First-principles data

- Ge2HfO8Sn [C2/m, No. 12], S_O center (next to 1 Ge, 1 Hf and 1 Sn), 1/24 substitution: HSE12s computed largest gap near EF 3.218 eV, computed energy gap between occupied and unoccupied states 3.218 eV
- Ca3N2 [C2/m, No. 12], Si_N center (site 2 of 3), 1/12 substitution: HSE06 computed largest gap near EF 1.035 eV, computed energy gap between occupied and unoccupied states 1.035 eV, total magnetization of the cell 1 Bohr magnetons, maximum local spin moment 0.384 Bohr magnetons; vs measured: undoped Ca3N2 (α, anti-bixbyite, Ia-3): band gap = 1.55 eV
- As5In5SbZn [Fmm2, No. 42], distant dopant pair: HSE06 computed largest gap near EF 0.310 eV, computed energy gap between occupied and unoccupied states 0.000 eV
- Al4As3Sb [Cm, No. 8]: LDA computed largest gap near EF 0.992 eV, computed energy gap between occupied and unoccupied states 0.992 eV
- Al3GaPSb3 [Pm, No. 6], In_Al center (site 1 of 3), 1/12 substitution: r2SCAN computed largest gap near EF 0.684 eV, computed energy gap between occupied and unoccupied states 0.684 eV
- Al2CoO8Te [Cmmm, No. 65]: HSE06 computed largest gap near EF 1.984 eV, computed energy gap between occupied and unoccupied states 1.984 eV, maximum local spin moment 0.821 Bohr magnetons
- Ag2CdSe4Sn [Pm, No. 6], Zn_Cd center, 1/4 substitution: HISS computed largest gap near EF 0.300 eV, computed energy gap between occupied and unoccupied states 0.300 eV
- chalcopyrite MgSiAs2 [I-42d], Lu substituting for Mg, 1 in 16: HSE06 (remark: doubtful: the k-mesh, or the interpolation on it, may be too coarse) computed largest gap near EF 1.732 eV; vs measured: undoped MgSiAs2 (I-42d): band gap = 1.83 eV
- Ag3PS4 [Pmn21], Zr substituting for Ag (site 1 of 2), 1 in 12: DD-PBE0 computed largest gap near EF 0.922 eV, computed energy gap between occupied and unoccupied states 0.922 eV, total magnetization of the cell 1 Bohr magnetons, maximum local spin moment 0.292 Bohr magnetons; vs measured: undoped Ag3PS4 (Pmn21): band gap = 2.43 eV (powder, diffuse reflectance)
- HgO2Zn [I-42d, No. 122], Ag_Hg center, 1/8 substitution: M08-SO computed largest gap near EF 2.800 eV, computed energy gap between occupied and unoccupied states 2.800 eV, total magnetization of the cell 1 Bohr magnetons, maximum local spin moment 0.421 Bohr magnetons
- Cu2I3Rb [Pnma, No. 62]: r2SCAN computed largest gap near EF 2.611 eV, computed energy gap between occupied and unoccupied states 2.611 eV
- Hg8STe7 [Fmm2, No. 42], neutral O_i center, supercell size: 32 atoms: r2SCAN0 computed largest gap near EF 0.997 eV, computed energy gap between occupied and unoccupied states 0.997 eV
- Ga2Se2Te [I41md, No. 109], Pb_Ga center, 1/12 substitution: HSE06 computed largest gap near EF 1.101 eV, computed energy gap between occupied and unoccupied states 0.663 eV, total magnetization of the cell 1 Bohr magnetons, maximum local spin moment 0.360 Bohr magnetons
- Al3AsP2 [Cmc21, No. 36]: LDA computed largest gap near EF 1.754 eV, computed energy gap between occupied and unoccupied states 1.754 eV
- STeZn2 [P3m1, No. 156], neutral V_Zn center (site 4 of 8), supercell size: 48 atoms: PBEsol computed largest gap near EF 0.473 eV, computed energy gap between occupied and unoccupied states 0.000 eV; vs measured: undoped ZnS0.5Te0.5 (alloy): band gap = 2.36 eV
- AlGaS3, neutral Ga_Al center in a sheet, supercell size: 20 atoms: HSE06 computed largest gap near EF 3.366 eV, computed energy gap between occupied and unoccupied states 3.366 eV
- IrIn2BiO8 [Cmmm], neutral O vacancy (next to 1 Bi, 1 In and 1 Ir), 24-atom cell: r2SCANh (remark: not the ground state; doubtful) computed largest gap near EF 1.010 eV
- Hf2S3Te, As_Te center in a sheet, 1/6 substitution: r2SCAN computed largest gap near EF 0.214 eV, computed energy gap between occupied and unoccupied states 0.000 eV
- CdZn7SeTe7 [Pm], neutral Te vacancy (site 3 of 7), 32-atom cell: r2SCANh computed largest gap near EF 1.946 eV, computed energy gap between occupied and unoccupied states 1.946 eV
- As2CaK2Mg [P-4m2, No. 115], Sn_As center, 1/8 substitution: DD-r2SCANH (remark: doubtful) computed largest gap near EF 1.274 eV
- K2SeSnTe [P-1, No. 2]: r2SCAN computed largest gap near EF 1.077 eV, computed energy gap between occupied and unoccupied states 1.077 eV
- InSbSeTe2, 2D slab: HSE06 computed largest gap near EF 1.050 eV, computed energy gap between occupied and unoccupied states 1.050 eV
- BaHfAs2O8 [P-3], Bi substituting for As, 1 in 6: DD-RSH-CAM (remark: doubtful) computed largest gap near EF 5.684 eV
- Cd2O4Sn [Pbam, No. 55]: DD-RSH-CAM computed largest gap near EF 3.102 eV, computed energy gap between occupied and unoccupied states 3.102 eV